Simulation summary

BeZnSeTe (P3m1, No. 156) (-0.75% biaxial strain in the (0001) plane) was studied in optB88-vdW, where its calculated lowest direct bandgap equals 1.521 eV.
Within GFN1-xTB (tight binding), ordered Sn0.25Si0.75C (P3m1, No. 156) (+1% biaxial strain in the (0001) plane) is found to have a calculated lowest direct bandgap of 2.794 eV.
Within HSE06@PBE, 4H-ZnS (+0.5% biaxial strain in the (0001) plane) is found to have a calculated lowest direct bandgap of 3.583 eV. In experiments on unstrained ZnS (4H, P63mc), the band gap is 3.85 eV.
rock-salt CdS (Fm-3m) was studied in PBEsol (remark: doubtful: the gap is so narrow that the bands may be crossed or inverted), where its calculated lowest direct bandgap equals 1.842 eV. Experiment gives CdS (wurtzite, P63mc) a band gap of 2.41 eV (direct).
Within AM05, LaYAl2O6 (P-3m1, No. 164) is found to have a calculated lowest direct bandgap of 3.610 eV.
Within HSE06@PBE, SrCaZr2O6 (I-42m, No. 121) (-2% uniaxial strain along [001]) is found to have a calculated lowest direct bandgap of 5.803 eV.
Ge2COS (Cc) (-0.75% biaxial strain in the (001) plane) was studied in PBE0@PBE, where its calculated lowest direct bandgap equals 3.345 eV.
Within r2SCAN+rVV10, tetragonal PbTiO3 (P4mm) is found to have a calculated lowest direct bandgap of 2.432 eV.
Within HSE06@PBE, HfZr2GeO8 (I-4, No. 82) (-1% biaxial strain in the (001) plane) is found to have a calculated lowest direct bandgap of 6.475 eV.
Within HSE06@PBE, Li2PbGeSe4 (I-4, No. 82) is found to have a calculated lowest direct bandgap of 1.856 eV.
rhombohedral perovskite BiAlO3 (+2.4% uniaxial strain along [0001], other dimensions held) was studied in HSEsol, where its calculated lowest direct bandgap equals 4.266 eV.
Within PBE0, tausonite (SrTiO3) (at 4 GPa) is found to have a calculated lowest direct bandgap of 4.479 eV. As measured, SrTiO3 (perovskite, Pm-3m) at ambient pressure has a smallest direct gap of 3.75 eV (ellipsometry).
ordered CdS0.8Se0.2 (Cm, No. 8) was studied in HSE06@PBE, where its calculated lowest direct bandgap equals 1.744 eV.
Within HSE06@PBE, chalcopyrite AgGaSe2 (-3.6% biaxial strain in the (001) plane, other dimensions held) is found to have a calculated lowest direct bandgap of 1.532 eV. Experiment gives unstrained AgGaSe2 (chalcopyrite, I-42d) a band gap of 1.8 eV (298 K, direct).
Within HSEsol, Ga2AlAs3 (P3m1, No. 156) is found to have a calculated lowest direct bandgap of 1.294 eV.
ordered Si0.25Ge0.75O2 (Immm, No. 71) (-3% biaxial strain in the (001) plane) was studied in GLLB-SC, where its calculated lowest direct bandgap equals 5.267 eV.
ScGa2B3N6 (Cm, No. 8) was studied in HSE06, where its calculated lowest direct bandgap equals 3.988 eV.
Within HSE06@PBE, ordered CdS0.5Se0.5 (P3m1, No. 156) is found to have a calculated lowest direct bandgap of 1.430 eV.
Within r2SCAN+D3(BJ), MgSnO2 (Imma, No. 74) (-1.2% uniaxial strain along [010]) is found to have a calculated lowest direct bandgap of 2.097 eV.
Within vdW-DF-cx, InGaS3 (R32, No. 155) (+0.8% biaxial strain in the (0001) plane) is found to have a calculated lowest direct bandgap of 0.572 eV. As measured, unstrained InGaS3 (P61) has a band gap of 2.73 eV (imaging spectroscopic ellipsometry).
Within HSE03, VFeSb (F-43m, No. 216) is found to have a calculated lowest direct bandgap of 1.821 eV.
PbSiN2 (P3m1) was studied in HSE06, where its calculated lowest direct bandgap equals 1.841 eV.
ordered GeS0.5Se0.5 (P21/m, No. 11) (-0.8% uniaxial strain along [100]) was studied in GW (G0W0 from PBE), where its calculated lowest direct bandgap equals 1.406 eV. As measured, unstrained GeS0.5Se0.5 (alloy, Pnma) has a smallest direct gap of 1.38 eV (polarised absorption and photoreflectance).
HfSiO4 (Fmmm, No. 69) (-0.8% uniaxial strain along [010]) was studied in r2SCAN, where its calculated lowest direct bandgap equals 4.854 eV.